Calculated properties

| formula | space group | system | lab value | method | remark | result |
|---|---|---|---|---|---|---|
| B3N2As | P3m1 | Te substituting for As (site 2 of 2), 1 in 8 | - | GAM | doubtful | D(E) averaged from about 0.4 eV below to about 0.4 eV above EF 0.166 states/eV per atom |
| Zr8Se3S | #44 | - | - | GFN1-xTB (tight binding) | doubtful: it includes the strain energy of another functional's geometry | mixing energy relative to Zr2S and Zr2Se in the P63/mmc structure -8.286 meV per atom |
| AlB2-type TiB2 | P6/mmm | Bi substituting for Ti, 1 in 8 | - | rMS-RPBEl | - | substitutional energy 9.70 eV |
| SbPbF7 | P-1 | Sn substituting for Pb, 1 in 4 | - | r2SCAN+rVV10 | - | substitutional energy 0.66 eV |
| TlSbO3 | #148 | neutral point defect Sb_i, calculated in a cell of 30 atoms | - | HSE06 hybrid DFT | - | theoretical maximum bandgap in the neighbourhood of the Fermi energy 2.170 eV; theoretical energy gap between occupied and unoccupied states 0.000 eV |
| CaI2 | - | point defect Br_I in a sheet, 1 out of 24 | - | TM | - | valence band maximum below the vacuum level 6.85 eV |
| Ta2Se | #129 | point defect N_Se, 1 out of 8 | - | HSE06 hybrid DFT | - | D(E) averaged from about 0.4 eV below to about 0.4 eV above EF 0.382 states/eV per atom |
| Mg4Pt2GaSi(11-20) surface | #187 | 10.8 Å thick film | - | r2SCAN meta-GGA | - | theoretical band gap Eg 0.00 eV |
| Ni3In7 | Im-3m | neutral In vacancy (7-fold site), 40-atom cell, Ni-rich | - | PET-OMat-S (machine-learned potential) | - | defect formation energy 0.78 eV |
| Ba2La2ZnW2O12 | #148 | neutral point defect V_La, calculated in a cell of 38 atoms | undoped Ba2La2ZnW2O12 (R-3): band gap = 3.75 eV (powder, diffuse reflectance) | HSE06 hybrid DFT | - | theoretical maximum bandgap in the neighbourhood of the Fermi energy 2.112 eV; theoretical energy gap between occupied and unoccupied states 1.203 eV; net μ_spin per cell 3 μB; highest spin magnetic moment among all atomic sites 0.813 μB |
| r-BN | R3m | neutral B interstitial, 64-atom cell, B-rich | - | SevenNet-0 (machine-learned potential) | doubtful: it includes the strain energy of another functional's geometry | defect formation energy 4.54 eV |
| ScPdGa4 | #11 | neutral point defect Pd_Ga (6-fold site), calculated in a cell of 24 atoms | - | r2SCAN+SOC | - | D(E) averaged from about 0.4 eV below to about 0.4 eV above EF 0.317 states/eV per atom |
| MnAl5Cd | Ama2 | - | - | PET-OMat-S (machine-learned potential) | - | formation enthalpy -0.05 eV per atom |
| full-Heusler Co2MnGa | - | point defect Zn_Mn, 1 out of 8 | - | DFT (PBEsol) | doubtful | net μ_spin per cell 27.99 μB |
| ScAsS(100) surface | #129 | 7.3 Å thick film | - | r2SCAN+D3(BJ)-ATM | - | valence band maximum below the vacuum level 5.12 eV |
| La6NSe3S2 | #12 | - | - | r2SCAN meta-GGA | - | D(E) averaged from about 0.4 eV below to about 0.4 eV above EF 0.424 states/eV per atom |
| Au3Sn2Bi2(110) surface | #12 | 8.1 Å thick film | - | r2SCAN meta-GGA | - | ⟨dNN⟩ 2.778 Å; vertical distance between the film's topmost and bottommost nuclei 5.857 Å; shortest interatomic distance 2.688 Å |
| NiPtTe10 | #12 | - | - | PBEsol+DMFT | - | theoretical band gap Eg 0.00 eV |
| LuScMn4C4 | #22 | - | - | DFT-LDA | doubtful: it includes the strain energy of another functional's geometry | mixing energy relative to ScMn2C2 and LuMn2C2 in the Fddd structure 2.304 meV per atom |
| Sc3Sb2S | P-3m1 | neutral Sb-on-Sc antisite (next to 6 Sb), 24-atom cell | - | DFT (PBEsol) | - | D(E) averaged from about 0.4 eV below to about 0.4 eV above EF 0.353 states/eV per atom |
| Hf2ZrMo3N6(10-10) surface | #189 | 4.4 Å thick film | - | r2SCAN meta-GGA | - | ⟨dNN⟩ 2.094 Å; vertical distance between the film's topmost and bottommost nuclei 2.966 Å; shortest interatomic distance 2.026 Å |
| c-Zr3N4 | - | point defect Rh_Zr, 1 out of 12 | undoped Zr3N4 (cubic Th3P4 type, I-43d): band gap = 1.6 eV (direct; spectroscopy combined with theory, soft X-ray spectroscopy) | HSE06 hybrid DFT | - | theoretical maximum bandgap in the neighbourhood of the Fermi energy 1.365 eV; theoretical energy gap between occupied and unoccupied states 0.000 eV |
| YHf4Co5 | P4/mmm | - | - | MACE-MPA-0 (machine-learned potential) | - | formation enthalpy -0.35 eV per atom |
| SrRhAs(001) surface | #198 | 9.7 Å thick film | - | HISS | - | D(E) averaged from about 0.2 eV below to about 0.2 eV above EF 0.243 states/eV per atom |
| HfRuPdGa(100) surface | #119 | 10.5 Å thick film | - | WC | - | D(E) averaged from about 0.2 eV below to about 0.2 eV above EF 0.543 states/eV per atom |
| Ir2Sn3(010) surface | #15 | 12.0 Å thick film | - | r2SCAN meta-GGA | - | work function 4.27 eV |
| CdSnAs2 | #115 | - | - | r2SCAN meta-GGA | - | mean atomic volume 28.4 A^3/atom |
| Mg2ZnN2(100) surface | #12 | 4.6 Å thick film | - | BEEF-vdW | doubtful | work function 4.21 eV |
| Ni5Sn | #65 | - | - | DFT (PBEsol) | without LO-TO splitting | highest Γ-point phonon frequency 271 cm⁻¹ |
| InB5N4As2 | #8 | neutral point defect V_B (site 2 of 5), 36-atom cell, chemical potentials of the pure elements | - | PET-OMat-S (machine-learned potential) | - | defect formation energy -0.94 eV |
| CaZnO2 | P3121 | Ag substituting for Zn, 1 in 9 | - | evGW0@r2SCAN | - | theoretical energy gap between occupied and unoccupied states 1.839 eV |
| GaAlBi2 | #160 | neutral point defect V_Bi (next to 3 Al and 1 Ga), calculated in a cell of 28 atoms | - | r2SCAN meta-GGA | - | D(E) averaged from about 0.4 eV below to about 0.4 eV above EF 0.347 states/eV per atom |